MACE-MPA-0 (machine-learned potential) run on MgSn₃O₄ [Cmcm] finished: atomic volume = 18.3 Å³/atom
DFT-PBEsol run on Li2CdGeSe2Te2 [Fmm2], -1% biaxial strain in the (010) plane finished: atomic volume = 26.6 Å³/atom
r2SCAN+D4 run on RbH [P6₃/mmc] finished: atomic volume = 25.9 Å³/atom; vs experimental value: RbH (Fm-3m): volume = 27.50 Å³/atom (diffraction)
DFT-PBEsol run on α-Zr₂N₂S, -0.8% uniaxial strain along [0001] finished: atomic volume = 14.2 Å³/atom; vs experimental value: unstrained Zr2N2S (P-3m1): volume = 14.43 Å³/atom (diffraction)
DFT-PBEsol run on In4Al3N2Sb5 [R3m] finished: atomic volume = 26.2 Å³/atom
DFT-PBEsol run on rhombohedral CuFeO₂ (remark: doubtful: it relaxed to a cell whose proportions differ from the given one's by over 8%) finished: atomic volume = 9.6 Å³/atom; vs experimental value: volume = 11.41 Å³/atom (diffraction)
DFT-PBEsol run on cubic pyrochlore Ca₂Ta₂O₇, -3% uniaxial strain along [111] finished: atomic volume = 12.6 Å³/atom; vs experimental value: unstrained Ca2Ta2O7 (Fd-3m): volume = 12.67 Å³/atom (diffraction)
DFT-PBEsol run on NbNi3 [Pm-3n] finished: atomic volume = 12.2 Å³/atom; vs experimental value: NbNi3 (Pmmn): volume = 12.44 Å³/atom (diffraction)